Calculated properties

At the GLLB-SC level, triclinic MgZnS2 in P1, triclinic (P1 ordering) shows a calculated band gap of 4.47 eV. At the r²SCAN level, monoclinic Sc4BiSe3 in P2/c, monoclinic shows a calculated band gap of 0.00 eV. According to r²SCAN, monoclinic Al5N2Sb3 in Cm, monoclinic (lattice fixed to that of Ga5N2Sb3) has a calculated band gap of 0.00 eV. In experiments on unstrained Al2SiO5 (kyanite, P-1), the band gap is 9.4 eV (300 K, normal-incidence specular reflectance). According to HSEsol, kyanite (Al2SiO5) (under biaxial strain of -2.4% in the (100) plane) has a calculated band gap of 7.92 eV. According to HSE06+D3, BiSeCl in P21/m has a calculated band gap of 1.82 eV. When Cs2SnCl6 (Fm-3m) is measured, the optical gap is 4.66 eV (diffuse reflectance). According to GGA-PBEsol, tetragonal Cs2SnCl6 in I4/mmm, tetragonal (P21/c symmetry prior to optimization) has a calculated band gap of 2.60 eV. As measured, YbNbO4 (monoclinic fergusonite, C2/c) has a band gap of 4.9 eV (powder, UV-vis diffuse reflectance). According to HSE, tetragonal YbNbO4 in I4_1/amd, tetragonal (remark: 4f levels left out) has a calculated band gap of 5.73 eV. According to GGA-PBEsol, rhombohedral KYIn2Cl6 in R3, rhombohedral (ordered R3 structure with 60% unlike-atom pairs) (remark: doubtful: a label or description may not fit the structure that was computed) has a calculated band gap of 3.17 eV. At the HSE level, orthorhombic Hf2TiO5 in Cmc2_1, orthorhombic shows a calculated band gap of 1.59 eV. At the HSEsol level, tetragonal LiZrPdAl in P4/nmm, tetragonal shows a calculated band gap of 0.00 eV. At the GLLB-SC level, triclinic C8H12N4 in P-1, triclinic (-2.4% uniaxial strain parallel to [001]) shows a calculated band gap of 5.04 eV. At the r²SCAN level, tetragonal V4Co5Sb5 in I-4, tetragonal (under biaxial strain of +2% in the (100) plane) shows a calculated band gap of 0.82 eV. At the LDA level, monoclinic Pb2Sn6Se7S in Cm, monoclinic shows a calculated band gap of 0.43 eV. According to r2SCAN+rVV10, B19 TiPt in Pmma has a calculated band gap of 0.00 eV. At the HSE level, C15Bi2O15W3 in P-1 (at 2 GPa) shows a calculated band gap of 2.61 eV. At the GGA-PBEsol level, rhombohedral Cd2Zn3S3Se2 in R3m, rhombohedral (+1.6% uniaxial strain parallel to [0001]) shows a calculated band gap of 1.03 eV.